Computed values

Ba2LuBiO6 (space group Fm-3m, cubic) was studied in r²SCAN, where its cell volume per atom equals 16 Å^3/atom.
Within r²SCAN+rVV10, CsNbBr6 (caesium hexabromoniobate(V)) (space group F-43m, cubic) is found to have a cell volume per atom of 37 Å^3/atom.
Within r²SCAN+rVV10, Cs2Pb2O3 (space group R3m, rhombohedral) is found to have a cell volume per atom of 28 Å^3/atom.
Within GGA-PBEsol, CsPbClF2 (space group P3m1, trigonal) is found to have a cell volume per atom of 25 Å^3/atom.
Within r²SCAN, K2In7 (space group P-3m1, trigonal) is found to have a cell volume per atom of 30 Å^3/atom.
Rb4KBi2 (space group R-3m) was studied in r²SCAN+rVV10, where its cell volume per atom equals 47 Å^3/atom.
Within r²SCAN, Ag2BeSiO4 (space group C222) is found to have a cell volume per atom of 12 Å^3/atom.
Within r²SCAN+rVV10, Cs2Zn10P3I13 (space group Cm, monoclinic) is found to have a cell volume per atom of 33 Å^3/atom.
Within r²SCAN+rVV10, BiI2Br (space group C2/m, monoclinic) is found to have a cell volume per atom of 41 Å^3/atom.
Experimentally, MoP (P-6m2) has a volume of 14.35 Å³/atom (diffraction). Within r²SCAN, MoP (molybdenum monophosphide) (space group P63/mmc, hexagonal) is found to have a cell volume per atom of 14 Å^3/atom.
SrLaBr5 (space group P21/c, monoclinic) was studied in r²SCAN, where its cell volume per atom equals 32 Å^3/atom.
Within r²SCAN+rVV10, BiPtTe (space group P3m1, trigonal) is found to have a cell volume per atom of 26 Å^3/atom.
Within r²SCAN, Na2PtS2 (space group Cmc21, orthorhombic) is found to have a cell volume per atom of 20 Å^3/atom.
Experiment gives LiBeSb (P63mc) a volume of 16.78 Å³/atom (diffraction). LiBeSb (space group P63mc, hexagonal) was studied in r²SCAN, where its cell volume per atom equals 17 Å^3/atom.
ZrIrBi (space group F-43m, cubic) was studied in r²SCAN+rVV10, where its cell volume per atom equals 22 Å^3/atom.
RaMg(CO3)2 (space group R-3m, rhombohedral) was studied in r²SCAN, where its cell volume per atom equals 13 Å^3/atom.